Crystal	Space group	System	Functional	Result	experiment
K2ZrO3 (potassium zirconate)	No. 12	-	r²SCAN	average volume per atom 15.4 A^3/atom	K2ZrO3 (Pnma): volume = 18.20 Å³/atom (diffraction)
Cr1 N3 Nd2	No. 71	-	PBE	mass per unit volume 7.35 g/cm3; energy relative to competing phases 17 meV/atom; density of states at the Fermi level 0.44 per eV per atom	-
protoenstatite (magnesium metasilicate)	-	-	r²SCAN	net spin moment 0.00 μB per atom	-
NpAs (neptunium arsenide)	No. 221	-	PBE	average volume per atom 21.5 A^3/atom	NpAs (Fm-3m): volume = 24.67 Å³/atom (diffraction)
RbBF4	R3m	-	r²SCAN	E_form -3.23 eV/atom	RbBF4 (Pnma): formation enthalpy = -1880 kJ/mol
ordered W0.6Mo0.4Cl3	No. 148	-	r²SCAN+U+rVV10	highest magnetic moment on any atom 2.13 μB; spontaneous magnetization 0.00 T	-
SiO2 (silica)	No. 14	-	r²SCAN+rVV10	mass per unit volume 2.38 g/cm3; crystal binding energy relative to isolated atoms 6.52 eV/atom	SiO2 (amorphous, fused quartz fiber): density = 2.2 g/cm³; SiO2 (phase not stated): cohesive energy = 6.43 eV per atom (heats of formation)
Cs2S2O6 (cesium dithionate)	No. 186	-	r²SCAN+rVV10	mass per unit volume 3.68 g/cm3; energy relative to competing phases 21 meV/atom; crystal binding energy relative to isolated atoms 4.31 eV/atom	Cs2S2O6 (hexagonal K1_2, P6322): density = 3.49 g/cm³
Ag1 Ge1 Sr1	No. 194	-	r²SCAN	G 24 GPa; Young modulus 63 GPa	-
Ba1 Cu2 Se2	No. 139	-	r²SCANh	net spin moment 0.00 μB per atom	-
KAg3Te2	P-3m1	-	HSEsol	average volume per atom 33.9 A^3/atom	KAg3Te2 (C2/m): volume = 27.66 Å³/atom (diffraction)
Ir1 Mn1 Rh1	No. 123	transition: Néel	r²SCAN	ΔE (magnetically ordered → spin-disordered) 222 meV per spin; fraction of the local moment magnitude retained in the spin-disordered state 101 %; pressure difference Δp (magnetically disordered minus ordered) 2.3 GPa	-
B1 Be1 Fe1	No. 62	-	r²SCAN	mass per unit volume 5.56 g/cm3; crystal binding energy relative to isolated atoms 5.14 eV/atom; density of states at the Fermi level 0.13 per eV per atom	-
F2 Lu4 O5	No. 166	-	HSE06	net spin moment 0.00 μB per atom	-
Cs2 In1 K1 P2	No. 72	-	r²SCAN	average volume per atom 34.8 A^3/atom	-
CuO (cupric oxide)	No. 131	-	r²SCAN+rVV10	net spin moment 0.00 μB per atom	-
Hg1 Li2 Se4 Te1 Y2	No. 156	-	r²SCAN+D4	E_form -1.54 eV/atom	-
Ag1 F6 Ga1 Tl2	No. 225	-	HSE06	calculated band gap 4.71 eV	-
Na1 S4 Tl3	No. 97	-	HSE06	calculated band gap 2.12 eV	-
LiCd2InTe4	I-42m	-	r²SCAN	optical dielectric constant calculated with r2SCAN 6.92	-
Bi8Te9	R-3m	-	r²SCAN+rVV10	average volume per atom 35.0 A^3/atom	volume = 34.02 Å³/atom (diffraction)
Cs1 Pa1 Se3	No. 221	-	PBEsol	average volume per atom 32.7 A^3/atom	-
Cs3 Ni1 O6	No. 2	-	r²SCAN+U	highest magnetic moment on any atom 0.79 μB; spontaneous magnetization 0.00 T; FM stabilisation energy against the most favourable competing order -4 meV per magnetic atom	-
Cs2 La2 O10 Ti3	No. 139	-	r²SCAN	net spin moment 0.00 μB per atom	-